[PET-MAD-S 1.6 (machine-learned potential)] Cu3AlS4 (space group I-42m): Voigt–Reuss–Hill shear modulus = 25.41 GPa, E_VRH = 69.37 GPa, elastic stiffness c11 = 106.2 GPa, elastic stiffness c12 = 76.28 GPa, elastic stiffness c13 = 74.89 GPa, elastic stiffness c33 = 107.4 GPa
[CAM-B3LYP] KLuS2 (space group P-3m1): computed bandgap = 6.34 eV [experiment: KLuS2 (R-3m): optical gap 4.03 eV (at room temperature, by photoluminescence excitation, on Eu-doped single-crystalline platelets)]
[r²SCAN+SOC] Rb2Cu2HfS4 (space group C222), +3% axial strain along [001] at fixed cross-section: strain energy = 4.931 meV/atom, applied uniaxial stress (σ > 0 for tension) = 2.105 GPa
[AM05] Ca2Ag3Au (space group R-3m), using the Ca2Pd3Au cell parameters: density of states within about 0.2 eV of the Fermi energy = 0.590 states/eV per atom
[DFT (r2SCAN)] calcium fluoroberyllate (CaBeF4) (space group I41/a): electron effective mass m* = 0.57 mₑ
[DFT (PBEsol)] K2Na2SiO4 (space group C2/m): ΔEf = -1.61 eV atom⁻¹
[r²SCAN+D3(BJ)] Au4S4IBr3 (space group P1): electron effective mass m* = 0.46 mₑ
[DFT (PBEsol)] ZrTi4NbN6 (space group P3m1): wavenumber of the lowest-lying optical phonon at the Brillouin zone centre (negative if imaginary) = 110.9 cm⁻¹
[HISS] Pd3Si (space group Pm-3m), using the Ni3Si cell parameters: computed bandgap = 0.00 eV
[M11-L] Li3VSe4 (space group P-43m): electron effective mass m* = 3.12 mₑ
[rev-vdW-DF2] HfRh2Cu (space group P4/mmm): density of states within about 0.2 eV of the Fermi energy = 0.895 states/eV per atom, average vF = 2.840 10⁵ m/s
[rVV10] H2P2ZrO6 (space group P-3m1): atomic volume = 12.8 Å³ per atom [experiment: volume 12.89 Å³/atom (diffraction)]
[DFT (PBEsol)] CuWSe4 (space group P2/c): wavenumber of the lowest-lying optical phonon at the Brillouin zone centre (negative if imaginary) = -65.20 cm⁻¹
[DFT-LDA] FrYTe2 (space group P63/mmc): wavenumber of the lowest-lying optical phonon at the Brillouin zone centre (negative if imaginary) = 31.14 cm⁻¹
[vdW-DF-C09] θ-Al2Cu (space group I4/mcm): wavenumber of the lowest-lying optical phonon at the Brillouin zone centre (negative if imaginary) = 140.0 cm⁻¹
[GFN1-xTB (tight binding)] AlB6N4P3 (space group R3m), +1.5% equibiaxial strain in (0001): strain energy = 5.836 meV/atom, average in-plane normal stress (+ tensile, − compressive) = 6.590 GPa
[DFT-LDA] Cs2NaAsF6 (space group Fm-3m): computed direct band gap = 4.716 eV
[r²SCAN-L] Y3LuAl4 (space group Im-3m): atomic volume = 22.6 Å³ per atom
[DFT (r2SCAN)] Zr2Cu4Si3Ge (space group Amm2) (remark: doubtful): density of states within about 0.4 eV of the Fermi energy = 0.252 states/eV per atom
[hybrid DFT (HSE06)] RbTaSe2 (space group P-6m2): computed bandgap = 0.96 eV
[DFT (r2SCAN)] Ba2AsI (space group R-3m): maximum phonon frequency at Γ (simulation cell) = 137.6 cm⁻¹
[r²SCAN+D3(BJ)-ATM] LiGaGeSeS3 (space group P1) (remark: doubtful): hole eff. mass (directional harmonic avg.) = 0.712 mₑ
[WC] HfZnIn2 (space group P4/mmm): wavenumber of the lowest-lying optical phonon at the Brillouin zone centre (negative if imaginary) = 102.9 cm⁻¹
[DFT (r2SCAN)] CdGa2Te4 (space group P-42m) (remark: doubtful): static εr = 11.7